When CaF2 (space group Fm-3m) is calculated with MS2, the calculated energy gap is 7.60 eV. When CaF2 (Fm-3m) is measured, the band gap is 12.0 eV (298 K).

We ran LDA (VWN) on MgIrCuGa (space group F-43m) and found that its calculated energy gap is 0.00 eV.

When hexagonal perovskite BaNiO₃ (uniaxially strained by -3% along [0001]) is calculated with GGA-PBEsol, the volume per atom is 12.7 A^3/atom. Measurements on unstrained BaNiO3 (P63/mmc) find a volume of 13.20 Å³/atom (diffraction).

When 8H-ZnS (space group P6₃mc) is calculated with HISS, the calculated direct band gap is 3.944 eV. Experiment gives it a band gap of 3.83 eV (8H).